According to PET-MAD-S 1.6 (machine-learned potential), Sr2MgWO6 in Fm-3m (+1.2% biaxial strain in the (001) plane) has a volume of 12.6 Å³/atom. At the SevenNet-l3i5 (machine-learned potential) level, anduoite (RuAs2) shows a volume of 17.3 Å³/atom. As measured, RuAs2 (Pnnm) has a volume of 16.61 Å³/atom (diffraction). At the MACE-MPA-0 (machine-learned potential) level, ordered In0.75Ga0.25Sb in Cm shows a volume of 34.4 Å³/atom. According to vdW-DF-cx, ZrTi2N3 in P-3m1 (P-3m1 ordering, 33% unlike pairs) has a volume of 10.3 Å³/atom. According to PBE, MgCd4ZnTe6 in Cm ((001) biaxial strain, ε = +1%) has a volume of 35.1 Å³/atom. According to GFN1-xTB (tight binding), ordered Ge0.375Si0.625 in Cmm2 (uniaxial strain ∥ [010]: -1.6%) has a volume of 22.6 Å³/atom. According to MACE-MPA-0 (machine-learned potential), BaSrIrO4 in I4mm has a volume of 15.1 Å³/atom. At the MEAM (force field) level, CsCl-type MnNi (remark: not the ground state) shows a volume of 11.7 Å³/atom. In experiments on it, the volume is 13.23 Å³/atom (diffraction).